First-principles data

| Formula | Symmetry | Case | Functional | Remark | Result | measured |
|---|---|---|---|---|---|---|
| stannite Cu2CdGeTe4 | - | [001] axis strained uniaxially by -0.8% | r2SCAN+D3(BJ)-ATM | - | strain energy 0.216 meV per atom; σ (uniaxial, tension positive) -0.298 GPa | - |
| HfSn2S4Se2 | Cm, no. 8 | - | PET-OMAD-S+D3(BJ) (machine-learned potential) | - | ΔHf -0.8 eV per atom | - |
| In2Al2P3As | P3m1, no. 156 | in the Ga2Al2P3As lattice | HISS | - | calculated smallest valence-to-conduction band gap at the same k-point 2.544 eV | - |
| SrRhZnAl2 | I4mm | - | r²SCAN | - | volume 20 A^3/atom | - |
| Sr2NiCu | R3m, no. 160 | - | HSE | - | D(E) averaged from about 0.2 eV below to about 0.2 eV above EF 0.659 states/eV per atom | - |
| Ga2PSb | R3m, no. 160 | +2.4% (0001) biaxial strain | HSE | - | calculated smallest valence-to-conduction band gap at the same k-point 0.193 eV; strain energy 12.50 meV per atom; mean in-plane stress σ∥ (positive = tensile) 3.270 GPa | - |
| Ni2CuIn | Pmmm, no. 47 | - | SevenNet-0 (machine-learned potential) | - | G_VRH 29.39 GPa; Young's modulus (Voigt–Reuss–Hill average) 82.78 GPa; relative energy vs. the I4/mmm polymorph 46.37 meV per atom; Poisson's ratio (Hill) 0.408; aggregate compressional wave velocity VP 4.556 km s⁻¹; isotropic aggregate VS 1.793 km s⁻¹ | - |
| ZrSiO4 | F-43m, no. 216 | - | HSE | - | volume 23 A^3/atom | ZrSiO4 (I41/amd): volume = 10.97 Å³/atom (diffraction) |
| NbAsS | Immm, no. 71 | - | HISS | doubtful: it relaxed to a cell whose proportions differ from the given one's by over 8% | volume 17 A^3/atom | - |
| RuRh4Ga5 | P4/mmm | on the lattice of RuRh4Al5 | SevenNet-0 (machine-learned potential) | without LO-TO splitting | top zone-centre optical mode 238 cm^-1 | - |
| Cd3HgSe2Te2 | P3m1, no. 156 | - | vdW-DF2 | - | volume 36 A^3/atom | - |
| BaPt2In | R-3m, no. 166 | - | r2SCAN+rVV10 | - | volume 25 A^3/atom | - |
| FeHCl6 | C2/m, no. 12 | at 2 gigapascals | r2SCAN+rVV10 | - | maximum zone-centre vibrational frequency of the computational cell 998.6 cm^-1 | - |
| NaCuHgSnSe4 | I-4, no. 82 | - | r2SCAN+rVV10 | - | volume 27 A^3/atom | - |
| CsKNaSb | P-3m1, no. 164 | - | GGA-PBEsol | without LO-TO splitting | top zone-centre optical mode 145 cm^-1 | - |
| Y2PtPd | Fm-3m, no. 225 | - | r²SCAN | - | volume 21 A^3/atom | - |
| Ba2Pd2Ag | C2/m | - | r²SCAN | - | lattice parameter a 7.591 Å; b 9.455 Å; c-axis length 4.880 Å; volumetric mass density 7.368 g cm⁻³; ⟨dNN⟩ 2.996 Å; average distance d_avg from Ba to the 15 nearest atoms 3.592 Å | - |
| NbPtPd4 | P2/m, no. 10 | - | GGA-PBEsol | - | volume 15 A^3/atom | - |
| Cu2CdI4 | I-42m, no. 121 | - | rMS-RPBEl | - | calculated band-gap energy 1.5 eV | - |
| Fr2KH3 | I4/mmm | - | DD-r2SCANH | - | calculated smallest valence-to-conduction band gap at the same k-point 4.478 eV | - |
| InAlCl6 | C2, no. 5 | -0.5% (001) biaxial strain | BEEF-vdW | - | volume 26 A^3/atom | - |
| Mg4ZnO5 | I4/mmm, no. 139 | - | PET-OMat-S+D3(BJ) (machine-learned potential) | - | G_VRH 113.1 GPa; Young's modulus (Voigt–Reuss–Hill average) 276.4 GPa; elastic stiffness c11 326.5 GPa; elastic stiffness c12 65.89 GPa; elastic stiffness c13 104.0 GPa; elastic stiffness c33 291.9 GPa | - |
| CaSrBiAsO6 | R3, no. 146 | - | GGA-PBEsol | - | lowest zone-center optical phonon frequency (negative if imaginary) 115.2 cm^-1 | - |
| V2W2C3 | Imm2, no. 44 | - | HSE | - | D(E) averaged from about 0.2 eV below to about 0.2 eV above EF 0.393 states/eV per atom | - |
| NiPdCu8In2 | Immm, no. 71 | - | r²SCAN | - | ΔHf 0.0 eV per atom | - |
| La2GdPb9 | P-3m1, no. 164 | - | GGA-PBEsol | - | volumetric mass density 11.09 g cm⁻³; ⟨dNN⟩ 3.405 Å; lattice parameter a 6.873 Å; c-axis length 8.417 Å; average distance d_avg from Gd to the 12 nearest atoms 3.417 Å; average distance d_avg from La to the 12 nearest atoms 3.447 Å | - |
| MnCN2 | R-3m, no. 166 | - | r2SCAN+rVV10 | - | calculated band-gap energy 1.8 eV | band gap = 3.4 eV (powder, 295 K, N K-edge X-ray emission and absorption) |
| Li3MoO3F3 | R3 | -2% biaxial strain in the (0001) plane | GGA-PBEsol | - | strain energy 3.736 meV per atom; mean in-plane stress σ∥ (positive = tensile) -3.033 GPa | - |
| TaCr2SiC4 | P3m1, no. 156 | at 4.5 gigapascals | v2-sregTM | - | D(E) averaged from about 0.2 eV below to about 0.2 eV above EF 0.288 states/eV per atom; spin polarization near EF -12.80 %; largest local magnetic moment (spin contribution) 1.888 μ_B | - |
| K2Li4PSb | Pmm2, no. 25 | - | HSE | without LO-TO splitting | top zone-centre optical mode 458 cm^-1 | - |
| AlPO4 | P21 | +2.4% biaxial strain in the (001) plane | HISS | - | lowest zone-center optical phonon frequency (negative if imaginary) 10.14 cm^-1 | - |
| Zr2InN | P6_3/mmc, no. 194 | [0001] axis strained uniaxially by +0.75% | PET-OMat-S (machine-learned potential) | without LO-TO splitting | top zone-centre optical mode 500 cm^-1 | - |